[r2SCAN+SOC] BeZnTe2 (Cm, monoclinic): average electron effective mass = 0.41 m₀
[r²SCAN] Ru2Co3NiAl6 (Pmmm, orthorhombic), neutral point defect Ni_{Al} (next to 6 Al, 4 Co, 2 Ni and 2 Ru), supercell of 24 atoms (remark: doubtful): avg. 1NN radial relaxation around the defect (+ outward, − inward) = -0.013 angstrom, largest displacement magnitude among host-lattice atoms = 0.038 angstrom
[r²SCAN] UPt3 (P63/mmc, hexagonal), (0001) surface plane, t_film = 9.9 Å (remark: doubtful: the cell isn't fully relaxed): density of states within about 0.2 eV of the Fermi energy = 0.848 states/eV per atom, degree of spin polarisation around EF = 73.19 %, maximum spin magnetic moment on a single atom = 1.968 μ_B
[PBEsol] Sc5Co4Cu (P4/mmm), (110) surface, 4.3 Å film: workfunction = 3.3 eV
[mTASK] TaNb8 (I4/mmm, tetragonal): density of states within about 0.2 eV of the Fermi energy = 1.303 states/eV per atom
[r²SCAN] BaPdSb2 (Cmcm, orthorhombic): formation energy per atom = -0.9 eV atom⁻¹
[PBEsol] Hf2ZrCo3 (P4/mmm, tetragonal), (110) surface plane, t_film = 4.4 Å: E_surf = 1.7 J m⁻²
[HSE06] InBi (P-6m2, hexagonal), (11-20) surface plane, t_film = 8.6 Å (remark: doubtful: it includes the strain energy of another functional's geometry): E_surf = 0.3 J m⁻²
[r²SCAN] InCrS3, point defect Sb_{S} (next to 1 Cr and 2 In) in a sheet, 1 in every 12 substituted (remark: doubtful): workfunction = 5.8 eV
[r2SCAN+D3(BJ)-ATM] pyrite-type RuO2, point defect Y_{Ru}, 1 in every 8 substituted: density of states within about 0.4 eV of the Fermi energy = 0.564 states/eV per atom
[r²SCAN] IrInO4 (P21/c, monoclinic), neutral point defect In_{Ir}, 24 atoms per supercell, pure elements as reference: defect formation enthalpy ΔHf = -0.4 eV
[EAM (force field)] Ta2WAu (Ama2, orthorhombic): bulk modulus K = 223 GPa
[r²SCAN] Hf5Te6Se2 (C2/m, monoclinic): density of states within about 0.4 eV of the Fermi energy = 0.456 states/eV per atom, E_mix (ref. Hf5Te8 and Hf5Se8, both C2/m) = 7.549 meV atom⁻¹
[PBEsol] BaCo2F6 (P-31m, trigonal), (11-20) surface plane, t_film = 5.3 Å: E_vac − E_VBM = 5.0 eV
[PBEsol] CaRhNiSi2 (I-4m2, tetragonal), (100) surface plane, t_film = 7.9 Å: workfunction = 4.1 eV
[r²SCAN] Pb3Se2Te (P-3m1), (10-10) surface, 11.4 Å film: EA = 3.9 eV
[HSE06] ScPt12Sn3 (P4/mmm, tetragonal), neutral point defect Sc_{Sn} (site 1 of 2), supercell of 32 atoms: density of states within about 0.4 eV of the Fermi energy = 0.406 states/eV per atom
[r²SCAN] LaYAuSi3 (Fmmm, orthorhombic), neutral point defect Si_{i}, supercell of 24 atoms: density of states within about 0.4 eV of the Fermi energy = 0.306 states/eV per atom
[r²SCAN] NbPtSi (Pnma, orthorhombic), (110) surface plane, t_film = 6.6 Å: workfunction = 4.4 eV
[r²SCAN] Pb5CdSe6 (C2/m, monoclinic) (remark: doubtful): average electron effective mass = 0.20 m₀
[rev-vdW-DF2] Bi6Se2S4Te3 (Cm, monoclinic): average volume per atom = 30 Å3/atom
[PBEsol] ilmenite-type NaMnCl3: average volume per atom = 23 Å3/atom [measured: volume 23.36 Å³/atom (diffraction)]
[optB88-vdW] Zr5Ge3N (P63/mcm, hexagonal), point defect P_{N}, 1 in every 4 substituted: density of states within about 0.4 eV of the Fermi energy = 0.461 states/eV per atom
[r2SCAN+SOC] Hf3Cu6Ga5 (C2/m, monoclinic), neutral point defect V_{Ga} (8-fold site), 28 atoms per supercell, pure elements as reference (remark: doubtful: it includes the strain energy of another functional's geometry): defect formation enthalpy ΔHf = 2.4 eV